{"compound": "WMoS3Te", "system": "sheet, +3.2% biaxial strain in its plane", "method": "r2SCAN", "remark": "doubtful", "electron affinity χ [eV]": 5.0}
{"compound": "YSc3Sb3Te", "space_group": "Amm2", "method": "vdW-DF-cx", "electronic DOS in a window of about ±0.4 eV centered on the Fermi energy [states/eV per atom]": 0.363}
{"compound": "Pt5Cu", "space_group": "P4/mmm, no. 123", "method": "vdW-DF2", "electronic DOS in a window of about ±0.2 eV centered on the Fermi energy [states/eV per atom]": 1.544}
{"compound": "Fe2PtNiN", "space_group": "P4/mmm", "system": "at 10 GPa", "method": "PBEsol", "relative volume change [%]": -3.680}
{"compound": "ZnCdGe2P3As", "space_group": "P1, no. 1", "method": "r2SCAN", "average volume per atom [Å^3/atom]": 22}
{"compound": "Ba2Al2O5", "space_group": "Immm, no. 71", "method": "HSE06", "calculated band-gap energy [eV]": 3.9}
{"compound": "L10 VRh", "system": "at 9 GPa", "method": "r2SCAN", "relative volume change [%]": -3.263}
{"compound": "silver(II) fluoride (AgF2)", "space_group": "Cmce, no. 64", "system": "+0.5% biaxial strain in the (010) plane", "method": "rVV10", "electronic DOS in a window of about ±0.2 eV centered on the Fermi energy [states/eV per atom]": 0.630, "strain energy [meV atom⁻¹]": 0.259, "average in-plane stress (tensile positive) [GPa]": 0.652}
{"compound": "BaAgCl6", "space_group": "R-3m, no. 166", "method": "PET-MAD-S 1.6 (machine-learned potential)", "bulk elastic modulus [GPa]": 29}
{"compound": "Y3Co3Ge", "space_group": "Cmcm, no. 63", "method": "MACE-MPA-0 (machine-learned potential)", "remark": "without LO-TO splitting", "highest Γ-point phonon frequency [cm⁻¹]": 212}
{"compound": "SrLu2HfO6", "space_group": "R-3, no. 148", "method": "r2SCAN", "average electron effective mass [mₑ]": 0.46}
{"compound": "L10 MnPd", "space_group": "P4/mmm, no. 123", "method": "PBEsol", "remark": "not the ground state", "average volume per atom [Å^3/atom]": 14, "experiment": "volume 14.84 Å³/atom (diffraction)"}
{"compound": "IrCuN4", "space_group": "Cmmm", "method": "vdW-DF", "formation energy from the elements [eV atom⁻¹]": 1.1}
{"compound": "Sr2TeCl2", "space_group": "R-3m, no. 166", "method": "rev-vdW-DF2", "average volume per atom [Å^3/atom]": 33}
{"compound": "Ti5Ru3", "space_group": "Im-3m, no. 229", "method": "r2SCAN", "magnetic moment [μ_B/atom]": 0.4}
{"compound": "Fe3CoPtNi7", "space_group": "Pmmm", "method": "PBEsol", "average volume per atom [Å^3/atom]": 11}
{"compound": "Ni2AgSn", "space_group": "Amm2, no. 38", "method": "SevenNet-0 (machine-learned potential)", "remark": "doubtful: it relaxed to a cell whose proportions differ from the given one's by over 8%", "average volume per atom [Å^3/atom]": 15}
{"compound": "TaPt6Pb", "space_group": "Cmmm", "system": "P4/mmm order", "method": "r2SCAN", "average volume per atom [Å^3/atom]": 16}
{"compound": "HfRu6Sn", "space_group": "P4/mmm", "method": "mBEEF", "average volume per atom [Å^3/atom]": 15}
{"compound": "Sr3NiN2O", "space_group": "P4/mmm, no. 123", "system": "+1.5% biaxial strain in the (001) plane", "method": "PBEsol", "calculated band-gap energy [eV]": 0.3}
{"compound": "CsNa2AsSe4", "space_group": "I-42m, no. 121", "method": "PBEsol", "theoretical density [g/cm3]": 3.767, "mean nearest-neighbour (NN) spacing [Å]": 2.640, "cell length a [Å]": 7.538, "c-axis length [Å]": 8.838, "As-site bond length averaged over the 4 nearest neighbours [Å]": 2.334}
{"compound": "TaNbAs2", "space_group": "Imm2, no. 44", "method": "r2SCAN", "largest As–ligand distance in the first coordination shell [Å]": 2.625}
{"compound": "FeN3O3Br", "space_group": "P6_3mc, no. 186", "system": "at 3 GPa", "method": "DD-r2SCANH", "calculated E_g^dir [eV]": 3.467}
{"compound": "PtPd3", "space_group": "Cmmm", "method": "PBEsol+DMFT", "largest persistent d-electron local moment in the paramagnet [μB]": 0.090, "largest instantaneous d-electron local moment [μB]": 0.735, "m*/m_band": 1.121}